Simulation summary

With GFN1-xTB (tight binding), we obtain for TiV2C3 [Immm] a vt (polycrystal) of 4.628 km/s and a θD from elastic constants of 741.5 K.
Calculations on ZnIn2TeSe3 [Cm] with PET-OMat-S (machine-learned potential) yield a vt (polycrystal) of 1.766 km/s and a θD from elastic constants of 187.4 K.
Calculations on Pt2Pd2AlZn3 [Fmm2] with SevenNet-0 (machine-learned potential) (remark: doubtful: it relaxed to a cell whose proportions differ from the given one's by over 8%) yield a vt (polycrystal) of 1.073 km/s and a θD from elastic constants of 148.7 K.
Calculations on ordered AlP0.5As0.25Sb0.25 [Pm] with PET-OMat-S+D3(BJ) (machine-learned potential) yield a vt (polycrystal) of 3.277 km/s and a θD from elastic constants of 383.1 K.
Calculations on MnCoFe4O8 [F-43m] with MACE-MPA-0 (machine-learned potential) yield a vt (polycrystal) of 3.533 km/s and a θD from elastic constants of 521.1 K.
With CHGNet 0.3.0 (machine-learned potential), we obtain for ordered Al0.75In0.25P [P-43m] a vt (polycrystal) of 2.132 km/s and a θD from elastic constants of 257.0 K.
Calculations on MgSiO3 [C2/m] with DFT-PBEsol yield a vt (polycrystal) of 5.047 km/s and a θD from elastic constants of 772.9 K. In the lab, MgSiO3 (Pnma) shows a transverse speed of sound of 6.49 km/s (polycrystal, Brillouin scattering). In the lab, MgSiO3 (phase not stated) shows a Debye temperature of 710 K.
With PET-OMat-S (machine-learned potential), we obtain for ordered Ta0.25Nb0.75P [C2] a vt (polycrystal) of 3.826 km/s and a θD from elastic constants of 501.3 K.
Calculations on Pd3BiSbSe2 [C2/m] with PET-OMAD-S (machine-learned potential) yield a vt (polycrystal) of 1.325 km/s and a θD from elastic constants of 162.6 K.
Calculations on KNa2Cl3 [Immm] with DFT-PBEsol yield a vt (polycrystal) of 2.404 km/s and a θD from elastic constants of 272.7 K.
Calculations on LiCa2Mg2B3N6 [Fmmm] with DFT-PBEsol yield a vt (polycrystal) of 3.937 km/s and a θD from elastic constants of 586.8 K.
Calculations on MgCdIn4O8 [F-43m] with DFT-r2SCAN yield a vt (polycrystal) of 2.919 km/s and a θD from elastic constants of 410.8 K.
Calculations on ordered SnS1.25Te0.5Se0.25 [Cm] with MACE-MPA-0 (machine-learned potential) yield a vt (polycrystal) of 1.950 km/s and a θD from elastic constants of 214.7 K.
Calculations on ordered Mg0.25Zn0.75SiN2 [P1] with PET-OMAD-S (machine-learned potential) yield a vt (polycrystal) of 5.011 km/s and a θD from elastic constants of 760.1 K.
Calculations on YNbO4 [P2/c] with DFT-PBEsol yield a vt (polycrystal) of 3.514 km/s and a θD from elastic constants of 510.9 K.
Calculations on luzonite Al0.25Ga0.75As with DFT-PBEsol yield a vt (polycrystal) of 2.930 km/s and a θD from elastic constants of 341.8 K.
Calculations on ordered Na0.5Li0.5TaO3 [R3] with MACE-MPA-0 (machine-learned potential) yield a vt (polycrystal) of 2.372 km/s and a θD from elastic constants of 338.9 K.
Calculations on Rb3KHg2O4 [Amm2] with MACE-MPA-0 (machine-learned potential) yield a vt (polycrystal) of 1.626 km/s and a θD from elastic constants of 184.9 K.
With PET-MAD-S 1.6 (machine-learned potential), we obtain for ordered Zr0.5Hf2.5CN2 [C2/m] a vt (polycrystal) of 3.554 km/s and a θD from elastic constants of 510.0 K.
With PET-MAD-S 1.6 (machine-learned potential), we obtain for ordered Al0.125Ga0.875As0.5Sb0.5 [P3m1] a vt (polycrystal) of 2.558 km/s and a θD from elastic constants of 285.6 K.
Calculations on Ti8Mn4Be3Os [Pm-3m] with DFT-PBE yield a vt (polycrystal) of 2.980 km/s and a θD from elastic constants of 420.2 K.
With DFT (LDA), we obtain for In4Sb3P [P-43m] (remark: doubtful) a vt (polycrystal) of 1.885 km/s and a θD from elastic constants of 199.5 K.
Calculations on Mg3SnSe4 [Pm-3m] with DFT-PBE yield a vt (polycrystal) of 2.715 km/s and a θD from elastic constants of 315.8 K.
With PET-OMat-S (machine-learned potential), we obtain for Cd6Se2STe3 [P31m] a vt (polycrystal) of 1.598 km/s and a θD from elastic constants of 167.8 K.